First-principles data

When a (0 1 0)-oriented hafnium zirconate surface in Pc (slab thickness = 10.5 Å) is calculated with r2SCAN, the valence band maximum below the vacuum level is 7.44 eV.

When an isolated sheet of dithallium oxide is calculated with PBEsol, the valence band maximum below the vacuum level is 4.86 eV.

Experiment gives SrZn2Sb2 (P-3m1) a = 4.503, c = 7.721 Å (polycrystal). We ran PBEsol on SrZn2Sb2 in P-3m1 and found that its unit-cell edge length a is 4.476 Å, its unit-cell parameter c is 7.603 Å, its D_calc is 5.815 g/cm3, its mean nearest-neighbor separation is 2.807 Å and its shortest nearest-neighbor distance is 2.684 Å.

When the (001) surface of pyrite-type CdS2 in Pa-3 (15.7 Å film) is calculated with HSE06@PBE (remark: doubtful: the k-points may have missed a band edge, or a crossing of bands), the theoretical bandgap energy is 2.26 eV.

We ran LDA on a neutral O interstitial in C15 HfZn2 in Fd-3m (24-atom cell) and found that its density of states within about 0.4 eV of the Fermi energy is 0.717 states/eV per atom.

We ran MACE-MPA-0+D3(BJ) (machine-learned potential) on a neutral Cd-on-As antisite in chalcopyrite CdSnAs2 in I-42d (32-atom cell, from the pure elements) and found that its defect formation enthalpy ΔH_f is 1.05 eV.

When a (0001)-oriented ilmenite-type calcium metastannate surface (slab thickness = 5.1 Å) is calculated with PBEsol, the surface energy σ is 0.82 J m⁻².

We ran optB86b-vdW on an isolated sheet of Ge2SSe in Pmc2_1 (1-layer) (remark: doubtful: it includes the strain energy of another functional's geometry) and found that its cleaving energy is 0.56 J m⁻².

We ran PBE on WTiSi2 in P-6m2 and found that its unit-cell edge length a is 2.965 Å, its unit-cell parameter c is 7.888 Å, its D_calc is 7.958 g/cm3, its mean nearest-neighbor separation is 2.595 Å and its shortest nearest-neighbor distance is 2.578 Å.

We ran HSE06@PBE on the (0001) surface of β-Ge3N4 in P63/m (7.7 Å film) and found that its theoretical bandgap energy is 2.06 eV.

We ran PBE on a (3 1 1)-oriented elemental rhodium surface (slab thickness = 9.1 Å) (remark: doubtful: it includes the strain energy of another functional's geometry) and found that its surface energy σ is 2.39 J m⁻².

We ran r2SCAN on a germanium atom occupying a nitrogen lattice site (site 2 of 2) in In3NP2 in Pm (on 1 of 4 sublattice sites) and found that its unit-cell edge length a is 6.880 Å, its lattice constant b is 4.063 Å, its unit-cell parameter c is 9.908 Å, its ⟨d⟩ from the doped site to its 4 NNs is 2.584 Å and its volumetric strain based on volume per atom is 5.476 %.

We ran vdW-DF-cx on IrRh2Al3 in P-3m1 and found that its density of states within about 0.4 eV of the Fermi energy is 0.302 states/eV per atom.

When the (11-20) surface of PbSbAsO6 in P312 (5.2 Å film) is calculated with MACE-MPA-0 (machine-learned potential), the surface energy σ is 0.59 J m⁻².

We ran LDA on a sheet of TiSn2S3Se3 in R3 (1 layer) (remark: doubtful) and found that its EA is 6.15 eV.

When Ba2SnPbS4 in P2_1 is calculated with r2SCAN, the hole effective mass (harmonic mean over directions) is 0.619 m_0 and the formation energy referenced to the P21/c phases of BaSnS2 and BaPbS2 is 1.554 meV per atom.

We ran PBE on a palladium atom occupying a platinum lattice site in L10 PtZn (25% Pd-doped) and found that its density of states within about 0.4 eV of the Fermi energy is 0.215 states/eV per atom.

When a (0 1 0)-oriented Ge2STe surface in Cm (slab thickness = 16.1 Å) is calculated with HSE06, the theoretical direct gap E_g,dir is 1.330 eV.

When a phosphorus atom occupying a carbon lattice site (site 4 of 5) in Al4HfZrC5 in R3m (on 1 of 15 sublattice sites) is calculated with r2SCAN, the ΔE_sub is 0.22 eV.

We ran PBE+D3(BJ) on a neutral missing zirconium atom in ZrTiSe2Te2 in P2/m (biaxially strained by -0.8% in the (001) plane (ordered-cell indices), supercell of 24 atoms) and found that its density of states within about 0.4 eV of the Fermi energy is 0.374 states/eV per atom.

When InGaAlAs3 in P3m1 is calculated with PET-OMat-S (machine-learned potential), the volume is 25.6 Å3/atom.

We ran BLYP on a neutral missing fluorine atom in cubic aluminium trifluoride (supercell size: 32 atoms) and found that its M_tot per cell is 1 μB and its largest on-site spin moment is 0.344 μB.

We ran PET-OMat-S (machine-learned potential) on Mn2Fe3 in Fmmm and found that its volume is 11.2 Å3/atom.

When an aluminum atom occupying an iron lattice site in filled skutterudite LaFe4P12 (12.5% Al-doped) is calculated with PBE, the unit-cell edge length a is 7.885 Å, the ⟨d⟩ from the doped site to its 6 NNs is 2.457 Å and the volumetric strain based on volume per atom is 2.406 %.

When a (11-20)-oriented InBP2 surface in R3m (slab thickness = 7.3 Å) is calculated with r2SCAN, the valence band maximum below the vacuum level is 5.16 eV.

When a (1 1 0)-oriented β-LiPb surface in Pm-3m (slab thickness = 7.4 Å) is calculated with PBEsol, the surface energy σ is 0.55 J m⁻².

We ran r2SCAN on RuCuAl4 in I422 and found that its theoretical bandgap energy is 0.00 eV.

When SiAl2 in P-3m1 is calculated with PBE+D3, the theoretical bandgap energy is 0.00 eV.

We ran r2SCAN on a (0 1 0)-oriented Hf2TiCN2 surface in Imm2 (slab thickness = 9.0 Å) and found that its density of states within about 0.2 eV of the Fermi energy is 0.250 states/eV per atom.

When a (1 0 0)-oriented In4AlP2As3 surface in I-4m2 (slab thickness = 8.4 Å) is calculated with vdW-DF-cx, the EA is 3.88 eV.

When the (100) surface of PdNiGe2 in Pmn21 (7.1 Å film) is calculated with PBE, the surface energy σ is 1.18 J m⁻².

We ran PW91 on W2CuAl5 in Cmmm (under +1.6% of biaxial strain in the (110) plane) and found that its density of states within about 0.4 eV of the Fermi energy is 0.181 states/eV per atom.